Simulation summary

At the r²SCAN+D4 level, P8S19 (space group R3) shows an E_form of -0.03 eV/atom. At the DFT-r2SCAN level, Y2CoCH2 (space group Immm) shows an E_form of -0.62 eV/atom. According to DFT-r2SCAN, Fe₄Ni₅Ge₃ (space group No. 44) has an E_form of -0.14 eV/atom. According to DFT-r2SCAN, BeGa₂S₄ (space group No. 121) has an E_form of -0.95 eV/atom. At the DFT-PBE level, UHfTe3 (space group Cmcm) shows an E_form of -0.61 eV/atom. At the DFT-PBE level, AgCl₂ (space group No. 61) shows an E_form of -0.37 eV/atom. At the DFT-r2SCAN level, MnF₂ (space group No. 227) shows an E_form of -2.76 eV/atom. Measurements on MnF2 (P42/mnm) find a formation enthalpy of -856.2 kJ/mol (powder, 298 K, solid-electrolyte emf against Ni/NiF2). At the DFT-PBE level, SmNi₃Sn₂ (space group No. 191) shows an E_form of -0.34 eV/atom. At the DFT-r2SCAN level, Ba₃Zr₃O₆N₂ (space group No. 123) shows an E_form of -2.94 eV/atom. At the DFT-PBE level, Hf2WCoB4 (space group Immm) shows an E_form of -0.44 eV/atom. At the DFT-PBE level, U₄Zn₇Ge₆ (space group No. 229) shows an E_form of -0.11 eV/atom. According to optB86b-vdW, SnP₂S (space group No. 31) has an E_form of -0.21 eV/atom. According to r²SCAN+rVV10, SnO (space group No. 64) has an E_form of -1.27 eV/atom. As measured, SnO (P4/nmm) has a formation enthalpy of -280.7 kJ/mol (298 K). According to r²SCAN+rVV10, BaMgHgAs₂ (space group No. 156) (spin polarization neglected) has an E_form of -0.87 eV/atom. At the DFT-PBE level, antiperovskite La₃AlN shows an E_form of -0.75 eV/atom. According to HSEsol, Ag₂HgBr₄ (space group No. 82) has an E_form of -0.50 eV/atom. At the DFT-r2SCAN level, Cd₃Sc₂Si₃O₁₂ (space group No. 230) shows an E_form of -2.75 eV/atom. According to DFT-PBE, ThMo₃C₄ (space group No. 223) (spin polarization neglected) has an E_form of 0.57 eV/atom. According to DFT-r2SCAN, FeAu(CO3)2 (space group P-1) has an E_form of -1.15 eV/atom. According to DFT-PBE, ZrMnGe (space group No. 189) has an E_form of -0.57 eV/atom. At the r²SCAN+U+rVV10 level, CrNbCl₆ (space group No. 5) shows an E_form of -1.42 eV/atom. According to r²SCAN+U, NaCrCl₃ (space group No. 20) has an E_form of -1.60 eV/atom. At the DFT-r2SCAN level, Li₇N₂I (space group No. 227) shows an E_form of -0.64 eV/atom. According to r²SCAN+rVV10, BaZn₂Al₂ (space group No. 139) has an E_form of -0.28 eV/atom. According to DFT-r2SCAN, RhHg (space group No. 221) has an E_form of 0.14 eV/atom. According to r²SCAN+rVV10, YTi₆Cl₁₆ (space group No. 10) has an E_form of -2.02 eV/atom. At the DFT-r2SCAN level, Cs2SbI6 (space group Fm-3m) shows an E_form of -1.00 eV/atom. According to r²SCAN+rVV10, GaSiS (space group No. 166) has an E_form of -0.49 eV/atom. At the DFT-PBE level, β-KSiH₃ shows an E_form of -0.14 eV/atom. According to DFT-r2SCAN, KZnCrO₃ (space group No. 160) has an E_form of -1.96 eV/atom. At the r²SCAN+rVV10 level, TlSbSe₂ (space group No. 11) shows an E_form of -0.39 eV/atom. At the DFT-PBE level, Cr₃Pt (space group No. 223) shows an E_form of -0.07 eV/atom.